First-principles data

## (010) Al4P3As surface (Cm, no. 8), 3.9 Å film
DFT-PBEsol results
surface formation energy: 0.76 J/m²

## GeSiO4 (P21/c, no. 14)
DFT-PBE results
atomic volume: 8.9 Å^3/atom

## Pt2GeSi, (100) film, about 7 Å thick ({110} on the underlying tetragonal axes)
SCAN results
calculated bandgap: 0.00 eV

## MgCoO2 (Pc, no. 7)
DFT-PBEsol results
lattice constant a: 3.188 Å
cell parameter along the b axis: 5.454 Å
cell parameter along the c axis: 6.345 Å

## monoclinic CoGe (C2/m), (100) surface, 5.6 Å film
DFT-r2SCAN results
WF: 4.49 eV

## vacancy-ordered double perovskite Rb2TeCl6 (Fm-3m), (111) surface, 18.3 Å film
DFT (LDA) results
calculated bandgap: 2.57 eV
expt.: bulk Rb2TeCl6 (Fm-3m): optical gap 2.38 eV (300 K, diffuse reflectance)

## (110) PtPdAuIn surface (Pmm2, no. 25), 4.8 Å film
vdW-DF2 results
surface formation energy: 0.75 J/m²

## (110) Hf2Pd surface (I4/mmm, no. 139), 9.2 Å film
DFT-r2SCAN results
WF: 3.98 eV